Simulation summary

| Compound | Symmetry | Case | Method | Remark | Result | measured |
|---|---|---|---|---|---|---|
| Mn8Al7Si9 | P4mm | - | r2SCAN | - | computed electronic band gap 0.00 eV | - |
| cassiterite (tin dioxide) | - | - | r2SCAN | - | net magnetic moment μ 0.00 μB per atom | - |
| lacunar spinel GaMo4S8 | F-43m | - | PBEsol | - | formation energy per atom -0.87 eV/atom | - |
| manganese germanium nitride | Pna21 | - | r2SCAN+rVV10 | - | net magnetic moment μ 0.00 μB per atom | - |
| KLuMn2O6 | Cmmm | - | r2SCAN | - | formation energy per atom -2.42 eV/atom | - |
| cobalt metaborate | I-42d | - | r2SCAN+U | - | formation energy per atom -2.05 eV/atom | - |
| Ag3O4 | P21/c | - | PBE | - | bulk modulus 60 GPa | - |
| LuYSc2O6 | Pmn21 | - | r2SCAN | - | volumetric mass density 6.19 g/cm^3; energy relative to competing phases 30 meV per atom; atomization energy per atom 7.19 eV/atom | - |
| CdSc2Se4 | P-3m1 | non-spin-polarized | r2SCAN+rVV10 | - | volumetric mass density 4.74 g/cm^3; atomization energy per atom 4.48 eV/atom | - |
| palladium tetrafluoride | Fdd2 | - | r2SCAN+rVV10 | - | atomic volume 12.0 Å³ per atom | volume 12.57 Å³/atom (diffraction) |
| BaEr2NiO5 | Immm | - | PBE | 4f moments left out | net magnetic moment μ 0.00 μB per atom | - |
| vanadyl hydroxide | C2/c | - | r2SCAN+U | - | volumetric mass density 3.29 g/cm^3; energy relative to competing phases -9 meV per atom | density 3.24 g/cm³ (duttonite) |
| NaCuNiF6 | Pc | - | r2SCAN+U | - | maximum local magnetic moment 1.62 Bohr magnetons; net magnetization 0.00 T; energy gain of the FM state over the most stable alternative spin configuration -176.2 meV per magnetic atom | - |
| ZnBe4S5 | I-4m2 | - | HSE06 | - | atomic volume 15.3 Å³ per atom | - |
| Cs3SrTlSn3 | Cc | - | r2SCAN | - | volumetric mass density 4.80 g/cm^3; energy relative to competing phases 106 meV per atom; atomization energy per atom 2.32 eV/atom | - |
| RuSb | P63/mmc | along: 0 0 1 | r2SCAN | - | critical strain at the ideal tensile strength 15 % | - |